Simulation summary

ZrB12 (space group Fm-3m) / r²SCAN+D3 / volume: 7.7 A^3/atom [expt.: volume 7.82 Å³/atom (293 K, diffraction)]
pyrite-type rhodium diselenide (space group Pa3̄) / MS2 / volume: 18.0 A^3/atom [expt.: volume 17.84 Å³/atom (diffraction)]
antifluorite sodium telluride / MS2 / volume: 31.8 A^3/atom [expt.: volume 32.60 Å³/atom (diffraction)]
millerite (nickel(II) sulfide) / PBEsol / volume: 13.2 A^3/atom [expt.: volume 13.96 Å³/atom (diffraction)]